{"compound": "Ba₂TeO", "space_group": "P4/mmm, no. 123", "observed": "Ba2TeO (P4/nmm): volume 31.49 Å³/atom (200 K, diffraction)", "method": "DFT (PBEsol)", "volume [Å³ per atom]": 33.5}
{"compound": "TlNaCs₂F₆", "space_group": "Fm3̄m, no. 225", "method": "GAM", "volume [Å³ per atom]": 19.4}
{"compound": "Ga₂AuTi", "space_group": "P4/mmm, no. 123", "method": "r2SCAN+SOC", "volume [Å³ per atom]": 15.8}
{"compound": "InAg₂MgBa", "space_group": "I4̄m2, no. 119", "method": "HISS", "volume [Å³ per atom]": 27.2}
{"compound": "AuWHf₂", "space_group": "Cmmm, no. 65", "method": "DFT (r2SCAN)", "volume [Å³ per atom]": 18.8}
{"compound": "Hf₂S₃Te", "space_group": "P3m1, no. 156", "method": "r2SCAN+D3(BJ)", "volume [Å³ per atom]": 24.3}
{"compound": "hcp Rh", "system": "at a pressure of 12 GPa", "observed": "Rh (Fm-3m) at ambient pressure: volume 13.75 Å³/atom (diffraction)", "method": "DFT (LDA)", "volume [Å³ per atom]": 12.8}
{"compound": "cubic CaSiO₃ perovskite", "system": "-1% [001] uniaxial strain", "observed": "unstrained CaSiO3 (P-1): volume 13.23 Å³/atom (diffraction)", "method": "rigid-ion Morse (force field)", "volume [Å³ per atom]": 9.6}
{"compound": "RhNaS₂", "space_group": "R3̄m, no. 166", "method": "PET-OMat-S (machine-learned potential)", "volume [Å³ per atom]": 21.6}
{"compound": "GeSe", "space_group": "Cmcm", "observed": "GeSe (Pnma): volume 22.91 Å³/atom (diffraction)", "method": "r2SCAN+rVV10", "volume [Å³ per atom]": 26.2}
{"compound": "In3GaN4", "space_group": "P3m1", "method": "DFT (PBEsol)", "volume [Å³ per atom]": 14.5}
{"compound": "Nb₂AsP", "space_group": "Cm, no. 8", "method": "DFT (r2SCAN)", "volume [Å³ per atom]": 16.8}